DFT results

Formula & Space group & System & Functional & Remark & Result & expt. \\
\hline
Cu3 Sb1 Te4 & I$\bar{4}$2m, No. 121 & - & r²SCAN & - & calculated band-gap energy 0.00 eV & - \\
Mg6NiO8 & Fm-3m & neutral Mg vacancy, 30-atom cell, from the pure elements & MS0 & doubtful: it includes the strain energy of another functional's geometry & defect formation energy 8.80 eV & - \\
Hf2 O8 Si1 Ti1 & Cmm2, No. 35 & neutral oxygen monovacancy (site 3 of 4), 24-atom supercell & PBEsol & doubtful: the cell isn't fully relaxed & net magnetic moment of the simulation cell (spin only) 1.234 μ_B; maximum local spin moment 0.794 μ_B & - \\
Mo1 Te6 W2 & P$\bar{6}$m2, No. 187 & chromium-on-molybdenum substitution, 1/4 substitution & SCAN+rVV10 & - & calculated width of the largest electronic gap close to E$_{F}$ 0.738 eV; calculated electronic gap between occupied and empty levels 0.738 eV & - \\
Al3 Ni1 Ta2 & P6$_{3}$/mmc, No. 194 & (10$\bar{1}$0)-oriented surface, t$_{film}$ = 8.8 Å & EAM (force field) & - & surface energy σ 1.41 J m⁻² & - \\
Ag3TeS3 & P21/m & P substituting for S (site 3 of 3), 1 in 12 & r²SCAN & - & near-Fermi-level density of states (DOS, window half-width ≈ 0.4 eV) 0.182 states/eV per atom & - \\
Sb1 Y2 & P4/nmm, No. 129 & (001)-oriented surface, t$_{film}$ = 8.4 Å & r²SCAN & - & average nearest-neighbour interatomic distance 3.180 angstrom; slab thickness between the outermost nuclei 5.558 angstrom; closest atom–atom distance 3.170 angstrom & - \\
Ba3 O5 Si1 & I4/mcm, No. 140 & ruthenium-on-silicon substitution, 1/4 substitution & mBEEF & - & net magnetic moment of the simulation cell (spin only) 2.001 μ_B; maximum local spin moment 1.287 μ_B & - \\
Ga7Te10 & R32 & Al substituting for Ga (site 1 of 3), 1 in 14 & PET-OMat-S+D3(BJ) (machine-learned potential) & - & substitutional energy 0.00 eV & - \\
KBiSTe & R3m & neutral Te vacancy, 28-atom cell, from the pure elements & PBEsol & - & defect formation energy 1.75 eV & - \\
In1 La1 Se2 Te1 Zn1 & Pm, No. 6 & - & HSE06 & - & calculated band-gap energy 1.49 eV & - \\
Al1 Ir2 Ti1 & I4/mmm, No. 139 & ruthenium-on-iridium substitution, 1/16 substitution & MVS & - & near-Fermi-level density of states (DOS, window half-width ≈ 0.4 eV) 0.271 states/eV per atom & - \\
FeSi & Pm-3m & Re substituting for Fe, 1 in 16 & r2SCAN+rVV10 & - & near-Fermi-level density of states (DOS, window half-width ≈ 0.4 eV) 0.158 states/eV per atom & - \\
Ag1 Cu1 Rb2 S4 Zn2 & C2/m, No. 12 & - & AM05 & doubtful: it includes the strain energy of another functional's geometry & formation energy per atom -0.69 eV/atom & - \\
Al4 Co1 Ti1 & Amm2, No. 38 & (010)-oriented surface, t$_{film}$ = 5.9 Å & EAM (force field) & - & surface energy σ 1.15 J m⁻² & - \\
Cu2 Ni1 Pd1 & R$\bar{3}$m, No. 166 & (10$\bar{1}$0)-oriented surface, t$_{film}$ = 6.7 Å & HISS & doubtful & E$_{vac}$ − E$_{F}$ 4.58 eV & - \\
Al3 As2 Cu1 Se2 & P$\bar{4}$m2, No. 115 & germanium-on-aluminum substitution (next to 2 As and 2 Se), 1/12 substitution & r²SCAN & - & cell parameter a 3.989 angstrom; c-axis length 11.27 angstrom; ⟨d$_{NN}$⟩ (dopant site, 4-fold coordination) 2.545 angstrom; atomic volume change ΔΩ/Ω$_{0}$ 0.888 % & - \\
Al4 Co2 Rh1 & R$\bar{3}$m, No. 166 & neutral aluminum interstitial, 28-atom supercell & optB88-vdW & - & near-Fermi-level density of states (DOS, window half-width ≈ 0.4 eV) 0.399 states/eV per atom & - \\
Al1 Co2 Ta1 & Fm$\bar{3}$m, No. 225 & antimony-on-cobalt substitution, 1/16 substitution & AM05 & doubtful: it includes the strain energy of another functional's geometry & substitutional energy 3.66 eV & - \\
Mg1 P1 Sr3 & Pm$\bar{3}$m, No. 221 & - & r²SCAN & - & cell parameter a 5.920 angstrom & - \\
L12 TiAl3 & Pm-3m & Ta substituting for Ti, 1 in 8 & SevenNet-0 (machine-learned potential) & - & substitutional energy 0.41 eV & - \\
rutile GeO2 & P42/mnm & Se substituting for Ge, 25% Se & HSE06 & - & calculated width of the largest electronic gap close to E$_{F}$ 2.615 eV; calculated electronic gap between occupied and empty levels 2.615 eV & undoped GeO2 (rutile, P42/mnm): band gap 4.68 eV (10 K, optical absorption) \\
K3NaCu2As2 & Pm & neutral As vacancy (9-fold site), 32-atom cell & r²SCAN & - & net magnetic moment of the simulation cell (spin only) 1 μ_B; maximum local spin moment 0.065 μ_B & - \\
Al3 Ga1 In1 N5 & Cm, No. 8 & neutral aluminum monovacancy (site 3 of 3), 30-atom supercell & DSH & doubtful & calculated width of the largest electronic gap close to E$_{F}$ 1.343 eV & - \\